Computed values

r²SCAN+D3(BJ) run on orthorhombic SiP2 in Pbam, +1.5% shear strain between [010] and [001] finished: direction-averaged hole mass m_h (harmonic mean) = 0.699 mₑ, elastic strain energy = 0.129 meV/atom, tangential stress = 0.086 GPa
PET-MAD-S 1.6 (machine-learned potential) run on monoclinic indium gallium aluminum nitride (InGa₃Al₂N₆) in #8 finished: mean atomic volume = 12 A^3/atom
DFT (PBEsol) run on nickeline (NiAs) in #194 finished: density of states within about 0.2 eV of the Fermi energy = 0.572 states/eV per atom, mean carrier speed at the Fermi energy = 5.406 10⁵ m/s
DFT (PBE) run on HfZr3O8 in C222 finished: theoretical E_gap = 4.0 eV
DFT (PBEsol) run on rhombohedral Sn₂S₃Te in #166 finished: unit cell dimension a = 7.725 Å, lattice parameter c = 17.76 Å, density = 5.005 g/cm3, average distance from each atom to its closest neighbor = 2.639 Å, shortest S–X distance (X in the first shell) = 2.583 Å, longest S bond length in the first coordination shell = 2.600 Å
SevenNet-0+D3(BJ) (machine-learned potential) run on monoclinic GeSiN₂O in #4 finished: mean atomic volume = 13 A^3/atom
DFT (PBEsol) run on tetragonal ScAsO₄ in #82 (remark: without LO-TO splitting) finished: top zone-centre optical mode = 951 1/cm
DFT (PBEsol) run on trigonal yttrium scandium nitride (YSc₂N₃) in #164, -3% biaxial strain in the (0001) plane finished: mean atomic volume = 12 A^3/atom
PBE+D3(BJ) run on trigonal Al₂SeS in #156 finished: direction-averaged hole mass m_h (harmonic mean) = 0.519 mₑ
DFT-LDA run on CdI2-type HfSe₂, +3% biaxial strain in the (0001) plane, other dimensions held finished: theoretical E_gap = 0.3 eV; vs experiment: unstrained HfSe2 (P-3m1): band gap 1.1 eV
PET-MAD-S 1.6+D3(BJ) (machine-learned potential) run on orthorhombic LiSbF₂Br₂ in #31 finished: E_form = -1.9 eV per atom
DFT (PBE) run on trigonal Sc₂Ge₂O₅ in #164 finished: effective mass of electrons = 0.61 mₑ
DFT-LDA run on YScP2 in P4/mmm finished: bulk modulus K = 103 GPa
DFT (PBEsol) run on rhombohedral magnesium zinc oxide (MgZnO₂) in #160 finished: mean atomic volume = 12 A^3/atom
MACE-MPA-0 (machine-learned potential) run on orthorhombic potassium copper vanadium selenide (KCu₂VSe₄) in #40, -2% biaxial strain in the (100) plane finished: mean atomic volume = 25 A^3/atom; vs experiment: unstrained KCu2VSe4 (Ama2): volume 24.37 Å³/atom (293 K, diffraction)
DFT (PBEsol) run on tetragonal iron silicide (FeSi₂) in #123 finished: density of states within about 0.2 eV of the Fermi energy = 0.373 states/eV per atom, mean carrier speed at the Fermi energy = 2.330 10⁵ m/s
DFT (PBE) run on trigonal LiAgB₂Si₂ in #164 finished: density = 3.902 g/cm3, average distance from each atom to its closest neighbor = 2.253 Å, unit cell dimension a = 3.436 Å, lattice parameter c = 8.018 Å, mean bond length between the Ag site and its 12 nearest neighbours = 2.912 Å
DFT (PBE) run on AgF in Pm-3m, +1% biaxial strain in the (001) plane finished: mean atomic volume = 14 A^3/atom; vs experiment: unstrained AgF (Fm-3m): volume 14.89 Å³/atom (diffraction)
r²SCAN+rVV10 run on simple cubic As finished: polycrystalline longitudinal sound velocity = 4.820 km s⁻¹, transverse elastic wave velocity in the polycrystal = 2.665 km s⁻¹, Debye temperature from elastic wave velocities = 327.5 K; vs experiment: As (R-3m): Debye temperature 282 K (calorimetric, limit T to 0 K)
DFT (PBE) run on HfZrO4 in I41/a finished: energy relative to the Pc phase = 45.69 meV/atom
DFT (PBEsol) run on monoclinic Ni₂GeSi in #4, -1% biaxial strain in the (001) plane finished: density of states within about 0.2 eV of the Fermi energy = 0.370 states/eV per atom, elastic strain energy = 1.112 meV/atom, average of the two in-plane principal stresses (tension taken as positive) = -1.426 GPa
DFT (PBEsol) run on rock-salt RbH in #225 (remark: doubtful; without LO-TO splitting) finished: top zone-centre optical mode = 431 1/cm
DFT (PBE) run on hexagonal tantalum tungsten nitride (Ta₂WN₃) in #189 finished: elastic tensor component C33 = 602.0 GPa, elastic tensor component C44 = 149.2 GPa
AM05 run on monoclinic magnesium zinc oxide (Mg₃ZnO₄) in #8 finished: theoretical E_gap = 2.5 eV